Computed values

C18H4Cl4As4S4 in P-1, -3% uniaxial strain along [001] / r2SCAN+D3(BJ) / atomic volume 15.8 A^3/atom
Y3Ru2Zn4 in C2/m / PET-OMat-S (machine-learned potential) / Hill shear modulus 27.49 GPa / Young's modulus E in the Hill approximation 73.28 GPa / ν_VRH 0.333 / polycrystalline P-wave velocity 4.011 km/s / polycrystalline transverse sound velocity 2.007 km/s / ΘD (elastic) 248.0 K
IrSbTe in Pmn21 / LAK / atomic volume 24.1 A^3/atom
V2Ni12Si7 in P-3, No. 147 / MACE-MPA-0 (machine-learned potential) / atomic volume 11.8 A^3/atom
SnSiP2 in I-42d, No. 122 / PET-MAD-S 1.6 (machine-learned potential) (remark: doubtful: the cell is unstable against strain in DFT) / elastic stiffness c11 103.3 GPa / elastic stiffness c12 55.69 GPa / elastic stiffness c13 31.70 GPa / elastic stiffness c33 49.89 GPa / elastic stiffness c44 21.34 GPa
Hf6NiAs2 in P-62m, No. 189, constrained to the Ti6NiAs2 lattice / vdW-DF2 / computed band gap 0.00 eV
SnGeSi4 in P-3m1, No. 164 / SevenNet-l3i5 (machine-learned potential) (remark: without LO-TO splitting) / highest phonon wavenumber at q = 0 (without LO–TO splitting) 429 cm-1
Pt7Co4 in P-1 / PET-OMat-S (machine-learned potential) / atomic volume 14.1 A^3/atom
Y3ZrAs4 in Cmmm / PET-OMat-S (machine-learned potential) / bulk modulus B0 84 GPa
Ni2CoAl4 in P4/mmm, No. 123 / r2SCAN+rVV10 / net magnetization 0.21 μ_B/atom
MnFePt3Ni3 in C2/m / r2SCAN meta-GGA / polycrystalline P-wave velocity 5.034 km/s / polycrystalline transverse sound velocity 2.731 km/s / ΘD (elastic) 384.8 K
Mo4Ru6CoNi in Cm, No. 8, +0.75% [001] uniaxial strain / HSE06 hybrid DFT / computed band gap 0.00 eV
Li3AgLu4S8 in P-3m1 / optPBE-vdW / hole eff. mass (directional harmonic avg.) 0.455 m_0
Mn3N2 in I4/mmm, No. 139, (001) plane strained biaxially by +2% / PBEsol+DMFT (remark: not the ground state) / largest paramagnetic-state d-shell local moment at long times 3.698 Bohr magnetons / instantaneous d-shell moment (maximum over sites) 3.871 Bohr magnetons
CsCN in R3m, No. 160 / DFT-LDA / electron effective mass 0.65 m_0
C3H6N8 in P-1, at 2 GPa / PET-OMAD-S+D3(BJ) (machine-learned potential) / lowest zone-center optical phonon frequency (negative if imaginary) 69.80 cm-1
monoclinic As2Te3, (100) plane strained biaxially by -1.6% / rev-vdW-DF2 / atomic volume 28.2 A^3/atom; vs lab value: unstrained As2Te3 (C2/m): volume 28.45 Å³/atom (diffraction)
Ta4MoSi3 in I4/mcm, No. 140 / DFT (PBEsol) / E_f -0.61 eV atom⁻¹
Bi12ZrO20 in I23, No. 197 / r2SCAN meta-GGA / electron effective mass 0.53 m_0
Rb2CoF4 in I4/mmm, No. 139, ferromagnetic / AM05 (remark: doubtful: it includes the strain energy of another functional's geometry) / E_f -2.45 eV atom⁻¹
CaScPd2As2 in P-3m1, No. 164 / PBEsol+SOC / DOS within ~0.2 eV of EF 0.347 states/eV per atom
B5N3As2 in Cm, No. 8, (001) plane strained biaxially by +1% / DFT (PBEsol) / DOS within ~0.2 eV of EF 0.023 states/eV per atom / strain energy per atom 2.411 meV atom⁻¹ / mean in-plane normal stress in the tension-positive convention 4.774 GPa
MnPdP in Pmmn, spins up-down-up-down / MS-PBEl / maximum spin magnetic moment on a single atom 1.910 Bohr magnetons
USbAsO6, freestanding sheet, isotropic in-plane strain of +1% / r2SCAN meta-GGA / strain energy per atom 1.150 meV atom⁻¹ / average in-plane stress σ2D (+ tensile, − compressive) 0.645 N/m
Zr2Sn in I4/mcm, No. 140 / r2SCAN meta-GGA / DOS within ~0.2 eV of EF 0.448 states/eV per atom
LaC2 in Fm-3m, No. 225 / r2SCAN meta-GGA / atomic volume 17.9 A^3/atom; vs lab value: LaC2 (I4/mmm): volume 16.95 Å³/atom (diffraction)
HfSn2TiS8 in C2/m, No. 12, +3.6% biaxial (001) strain at constant perpendicular cell length / r2SCAN meta-GGA / strain energy per atom 18.86 meV atom⁻¹ / mean in-plane normal stress in the tension-positive convention 3.545 GPa
VAs in I41md, No. 109 / r2SCAN meta-GGA / bulk modulus B0 160 GPa
Sc4SnSbTe2 in P2/m, No. 10, constrained to the Sc4SnAsTe2 lattice / DFT (PBEsol) / DOS within ~0.2 eV of EF 0.333 states/eV per atom
V2Ti2O7 in Fd-3m, No. 227 / BLYP / maximum spin magnetic moment on a single atom 1.922 Bohr magnetons
Ti3Cr2C2N3 in I4mm, No. 107, at 12 gigapascals / DFT-LDA / net magnetization 0.26 μ_B/atom
Ba2SbBr in R-3m / r2SCAN meta-GGA / electron effective mass 0.43 m_0